At the r²SCAN level, RuIn3 (P4_2/mnm) shows a cell length a of 7.021 Å and a c lattice constant of 7.301 Å. As measured, RuIn3 (P42/mnm) has a = 7.003, c = 7.247 Å (diffraction).

At the rev-vdW-DF2 level, columbite NiNb2O6 shows a cell length a of 14.006 Å, a unit-cell parameter b of 5.693 Å and a c lattice constant of 5.031 Å. Experiment gives it a = 14.032, b = 5.687, c = 5.033 Å (diffraction, on the paper's own axes).

According to LAK, Th7Rh3 (P63mc) has a cell length a of 10.166 Å and a c lattice constant of 6.482 Å. Experimentally, it has a = 10.031, c = 6.287 Å (D102).

According to r²SCAN, thenardite-type Ag2SO4 has a cell length a of 5.573 Å, a unit-cell parameter b of 10.963 Å and a c lattice constant of 12.541 Å. Experimentally, Ag2SO4 (Fddd) has a = 5.82 Å (oF56, on the paper's own axes).

At the optB88-vdW level, CaMn2O4 marokite shows a cell length a of 3.181 Å, a unit-cell parameter b of 9.937 Å and a c lattice constant of 9.686 Å. Experimentally, CaMn2O4 (Pbcm) has a = 3.149, b = 9.98, c = 9.66 Å (280 K, diffraction, on the paper's own axes).

At the optB86b-vdW level, NaOsO3 (Pnma) shows a cell length a of 5.389 Å, a unit-cell parameter b of 7.574 Å and a c lattice constant of 5.326 Å. When NaOsO3 (Pnma) is measured, a = 5.383, b = 7.576, c = 5.324 Å (powder, X-ray diffraction at ambient conditions, on the paper's own axes).

According to optB88-vdW, Pd2MnSn (Fm-3m) has a cell length a of 6.416 Å. When it is measured, a = 6.383 Å (polycrystal, X-ray diffraction).

According to HSE, lorandite (TlAsS2) has a cell length a of 6.318 Å, a unit-cell parameter b of 11.521 Å, a c lattice constant of 12.925 Å and a lattice angle β of 105.00 °.

At the BLYP level, YCl3 (C2/m) (remark: it relaxed far from the starting structure) shows a cell length a of 7.117 Å, a unit-cell parameter b of 12.328 Å, a c lattice constant of 11.056 Å and a lattice angle β of 103.11 °. As measured, it has a = 6.92, b = 11.94, c = 6.44 Å (diffraction, on the paper's own axes).

At the r²SCAN level, SrBi2O6 (P-31m) shows a cell length a of 5.574 Å. Measurements on it find a = 5.541, c = 5.34 Å (diffraction).

According to BEEF-vdW, Lu2O3 (Ia-3) has a cell length a of 10.500 Å. As measured, Lu2O3 (Ia-3) has a = 10.391 Å (X-ray powder diffraction).

According to PBE+D3, Tl2SnS3 (C2/m) (remark: D3 may have made this false) has a cell length a of 23.278 Å, a unit-cell parameter b of 3.901 Å, a c lattice constant of 7.461 Å and a lattice angle β of 95.39 °.

At the GGA-PBE level, NbPt3 (P2_1/m) shows a cell length a of 4.929 Å, a unit-cell parameter b of 5.604 Å, a c lattice constant of 9.395 Å and a lattice angle β of 100.68 °. In the lab, NbPt3 (P21/m) shows b = 5.537 Å (on the paper's own axes).

According to HSE, tetragonal BaTiO3 (P4mm) has a cell length a of 3.949 Å and a c lattice constant of 4.144 Å. Experiment gives it a = 3.99, c = 4.04 Å (tetragonal perovskite).

At the HSE06+D3 level, ordoñezite (ZnSb2O6) shows a cell length a of 4.646 Å and a c lattice constant of 9.226 Å. Experiment gives it a = 4.67, c = 9.26 Å (trirutile).

According to SCAN, SrIn2As2 (P6_3/mmc) has a cell length a of 4.247 Å and a c lattice constant of 18.081 Å. Measurements on it find a = 4.215, c = 18.067 Å (hexagonal).

At the HSEsol level, wolframite-type MgMoO4 shows a cell length a of 4.661 Å, a unit-cell parameter b of 5.640 Å, a c lattice constant of 4.839 Å and a lattice angle β of 90.13 °.

At the GGA-PBEsol level, Cs3Bi2Br9 (P-3m1) shows a cell length a of 7.916 Å and a c lattice constant of 9.814 Å. In experiments on it, a = 7.985 Å (layered vacancy-ordered triple perovskite, powder XRD).

At the r2SCAN+rVV10 level, orthorhombic IrSi shows a cell length a of 5.535 Å, a unit-cell parameter b of 3.231 Å and a c lattice constant of 6.269 Å. As measured, it has a = 5.558, b = 3.211, c = 6.273 Å (diffraction, on the paper's own axes).

According to BLYP, vacancy-ordered double perovskite Cs2TeBr6 (Fm-3m) has a cell length a of 11.753 Å. Measurements on it find a = 10.869 Å (powder, synchrotron X-ray diffraction).

At the HSE06+D3 level, orthorhombic Sb2Se3 (Pnma) shows a cell length a of 11.498 Å, a unit-cell parameter b of 3.930 Å and a c lattice constant of 11.348 Å. In the lab, it shows a = 11.68, b = 3.98, c = 11.58 Å (diffraction, on the paper's own axes).

At the revPBE+D3 level, K4Ge(P2S6)2 (C2/c) shows a cell length a of 11.791 Å, a unit-cell parameter b of 7.637 Å, a c lattice constant of 23.098 Å and a lattice angle β of 99.42 °.

At the BLYP level, Li2In2SiSe6 (Cc) shows a cell length a of 13.205 Å, a unit-cell parameter b of 7.711 Å, a c lattice constant of 13.151 Å and a lattice angle β of 109.70 °. When it is measured, a = 12.621, b = 7.379, c = 12.58 Å (single crystal, 296 K, single-crystal diffraction, on the paper's own axes).

At the r²SCAN level, PrPt (Pnma) shows a cell length a of 7.441 Å, a unit-cell parameter b of 4.602 Å and a c lattice constant of 5.754 Å.

According to GGA-PBEsol, cubic BaZrO3 (Pm-3m) has a cell length a of 4.181 Å. In the lab, BaZrO3 (Pm-3m) shows a = 4.185 Å (cubic).

According to rev-vdW-DF2, RbOs2O6 (Fd-3m) has a cell length a of 10.159 Å. When it is measured, a = 10.114 Å (300 K, diffraction).

At the LAK level, iseite (Mn2Mo3O8) shows a cell length a of 5.845 Å and a c lattice constant of 10.301 Å. In the lab, it shows a = 5.795 Å (Zn2Mo3O8 type, hexagonal).

At the r2SCANh level, Cr2AlC MAX phase (P6_3/mmc) shows a cell length a of 2.858 Å and a c lattice constant of 12.903 Å. In the lab, it shows a = 2.86, c = 12.82 Å (H phase).

According to OFR2, orthorhombic GeS2 (Fdd2) has a cell length a of 11.669 Å, a unit-cell parameter b of 22.515 Å and a c lattice constant of 7.039 Å. As measured, it has a = 11.66, b = 22.34, c = 6.86 Å (diffraction, on the paper's own axes).

At the HSE level, CoBr2 (P-3m1) shows a cell length a of 3.772 Å and a c lattice constant of 6.950 Å. When it is measured, a = 3.728 Å (CdI2 type).

At the HSEsol level, Tl2Te (C2/c) shows a cell length a of 15.654 Å, a unit-cell parameter b of 8.920 Å, a c lattice constant of 31.167 Å and a lattice angle β of 99.79 °.

At the HSEsol level, Cs2AgVS4 (Fddd) shows a cell length a of 5.775 Å, a unit-cell parameter b of 13.966 Å and a c lattice constant of 24.031 Å. In the lab, it shows a = 5.846, b = 13.943, c = 24.241 Å (diffraction, on the paper's own axes).